Simulation summary

α-MoO3 / SCAN / calculated smallest direct gap: 2.944 eV; vs measured: MoO3 (orthorhombic alpha-MoO3, Pnma): smallest direct gap 3.2 eV (nanostructure, diffuse reflectance spectroscopy)
2H-SnS2 (P-3m1, no. 164), +2.4% equibiaxial strain in (0001), other strain components zero / PBE+D3(BJ) (remark: doubtful) / static dielectric constant κ: 16.1; vs measured: unstrained SnS2 (P-3m1): static permittivity 6.2 (along c, infrared reflectivity)
rhombohedral TiTaCN (R3m, no. 160), P = 4 GPa / LDA / density of electronic states g(E) within roughly 0.2 eV on either side of the Fermi level: 0.316 states/eV per atom / Fermi-surface average of vF: 7.035 10⁵ m/s
LiGaSTe (R3m) / MS2 / conduction-band effective mass: 0.28 m₀
cubic perovskite PbTiO3 / LDA / density: 8.553 g cm⁻³ / mean distance to the closest neighbouring atom: 2.106 Å / cell parameter a: 3.889 Å / avg. NN distance at the Ti site (6 neighbors): 1.945 Å; vs measured: a = 3.97 Å (cubic); PbTiO3 (P4mm): density 7.9 g/cm³ (single crystal)
NbRu2 (Fd-3m) / PET-OMat-S (machine-learned potential) / enthalpy of formation: -0.01 eV atom⁻¹
trigonal MgZnBiI (P3m1, no. 156) / r2SCANh / calculated bandgap: 0.36 eV
orthorhombic Al4PAs3 (Pmm2, no. 25) / GGA-PBEsol / cell parameter a: 3.985 Å / cell length b: 7.971 Å / c-axis lattice parameter: 5.622 Å / density: 3.382 g cm⁻³ / mean distance to the closest neighbouring atom: 2.419 Å / minimum first-shell distance around P: 2.382 Å
BaLi2S2 (P-3m1) / LDA / elastic constant C33: 93.74 GPa / elastic constant C44: 33.68 GPa / Poisson's ratio (Voigt–Reuss–Hill average): 0.235 / polycrystalline longitudinal sound velocity: 4.991 km s⁻¹ / shear sound speed (polycrystalline): 2.937 km s⁻¹ / Debye temperature from elastic constants: 347.9 K
rhombohedral CdCl2 (R-3m, no. 166), biaxially strained by +2% in the (0001) plane / RPBE+D3 / volume per atom: 26.8 A^3/atom; vs measured: unstrained CdCl2 (R-3m): volume 24.94 Å³/atom (diffraction)
SnO2 (P3221) / GGA-PBE / calculated smallest direct gap: 1.972 eV; vs measured: SnO2 (P42/mnm): band gap 3.59 eV
orthorhombic BaSnO3 (Imma, no. 74) / GGA-PBE / volume per atom: 14.6 A^3/atom; vs measured: BaSnO3 (Pm-3m): volume 13.87 Å³/atom (diffraction)
willemite-II Si3N4 / PBE+D3 / volume per atom: 9.7 A^3/atom; vs measured: Si3N4 (P63/m): volume 10.39 Å³/atom (150 K, diffraction)
2H-PbI2 / GW (G0W0@PBE) / calculated smallest direct gap: 3.070 eV; vs measured: band gap 2.3 eV (hexagonal, 300 K, direct)
monoclinic Li2Nb4O11 (C2/m, no. 12) / r2SCAN+rVV10 / volume per atom: 13.1 A^3/atom
Na2Bi2S3Te (Cm), +1.6% uniaxial strain along [100] / PET-OMat-S (machine-learned potential) / volume per atom: 27.0 A^3/atom